Calculated properties

Compound; Space group; System; experiment; Functional; Remark; Highest zone-center phonon [cm⁻¹]
Ge2 Pb1 Si1; P-4m2; -; -; PBEsol; without LO-TO splitting; 349
Cu3 Rh1; R-3m; -; -; PET-OMat-S (machine-learned potential); without LO-TO splitting; 251
zinc-blende GaAs; F-43m; -; highest zone-centre phonon 268.2 cm⁻¹ (far-infrared ellipsometry); MACE-MPA-0 (machine-learned potential); without LO-TO splitting; 247
O2 Ta1; -; free-standing 2D crystal; -; PET-OMat-S (machine-learned potential); without LO-TO splitting; 660
Al1 Ga1 In2 Sb4; P3m1; -2.4% biaxial strain in the (0001) plane; -; PET-MAD-S 1.6 (machine-learned potential); without LO-TO splitting; 320
Nb2 O6 Yb1; P4/mmm; -; -; MACE-MPA-0 (machine-learned potential); without LO-TO splitting; 825
Ag4 Al1 Ga3 O8; P-3m1; -; -; MACE-MPA-0 (machine-learned potential); without LO-TO splitting; 648
Cl1 Cu1 Mg1 P1; I-4m2; -; -; PET-MAD-S 1.6 (machine-learned potential); without LO-TO splitting; 405
C3 Ta2 Zr1; P-3m1; +0.8% uniaxial strain along [0001]; -; PBEsol; without LO-TO splitting; 658
antifluorite Mg2Sn; Fm-3m; +4.5% shear strain between [001] and [110]; unstrained Mg2Sn (antifluorite, Fm-3m): highest zone-centre phonon 221 cm⁻¹ (ceramic, 300 K, Raman spectroscopy); PET-OMAD-S (machine-learned potential); without LO-TO splitting; 216
ordered In0.5Ga0.5Sb; P3m1; +2% uniaxial strain along [11-20]; -; PET-OMat-S (machine-learned potential); without LO-TO splitting; 189
RhSn; P63/mmc; on the lattice of PtSn; -; CHGNet 0.3.0 (machine-learned potential); "doubtful: it relaxed to a cell whose proportions differ from the given one's by over 8%; without LO-TO splitting"; 120
Al1 Cd1 Pt1 Sc1; F-43m; -; -; PET-OMat-S (machine-learned potential); without LO-TO splitting; 263
N4 Sn3; I-43d; -; -; SevenNet-l3i5 (machine-learned potential); without LO-TO splitting; 669
cubic LaAlO3; Pm-3m; -; -; MACE-MPA-0 (machine-learned potential); without LO-TO splitting; 623
anti-NiAs-type NbN; -; +3% uniaxial strain along [0001]; -; PBE; without LO-TO splitting; 605
Pb3 Se2 Te1; P-3m1; -0.75% biaxial strain in the (0001) plane; -; PW91; without LO-TO splitting; 140
C1 N4 Si2; P21/m; -; -; GFN1-xTB (tight binding); without LO-TO splitting; 1099
Au1 Bi1 O2; P4mm; -; -; PBE; without LO-TO splitting; 359
α-CsCl; Pm-3m; -0.75% biaxial strain in the (111) plane; CsCl (Pm-3m): highest zone-centre phonon 101 cm⁻¹ (film, far-infrared transmission); PBEsol; without LO-TO splitting; 99
YSeH; P-6m2; +1.2% uniaxial strain along [11-20]; -; PBEsol; without LO-TO splitting; 1113
rock-salt ZrN; Fm-3m; -3% biaxial strain in the (001) plane; -; MACE-MPA-0 (machine-learned potential); without LO-TO splitting; 486
gamma-TiAl; -; -; -; EAM (force field); without LO-TO splitting; 288
S1 Se1 W1; -; free-standing 2D crystal, +3% uniaxial strain in its plane, at right angles to a shortest lattice vector; -; PET-OMat-S (machine-learned potential); without LO-TO splitting; 394
As2 B1 Ga1; R3m; -; -; PBEsol; without LO-TO splitting; 638
Al3 Mg1; Cmmm; +1.5% biaxial strain in the (001) plane; -; MACE-MPA-0 (machine-learned potential); without LO-TO splitting; 272
ordered GaP0.5As0.5; P3m1; -; -; PBEsol+D3(BJ); without LO-TO splitting; 365
LiTlF4; R-3m; -; -; PBE; without LO-TO splitting; 459
Co2 Fe3; I4/mmm; -; -; PET-OMat-S (machine-learned potential); without LO-TO splitting; 284
O6 Re1 W1; -; free-standing 2D crystal, +4.8% biaxial strain in its plane; -; PET-MAD-S 1.6 (machine-learned potential); without LO-TO splitting; 1066
α-HgI2; P42/nmc; -; "highest zone-centre phonon 144 cm⁻¹ (red, single crystal, B1g mode; some weaker modes not observed, Raman)"; PBE+D3(BJ); without LO-TO splitting; 131
Sn1 Te4 W1; P-6m2; -; -; LDA; without LO-TO splitting; 232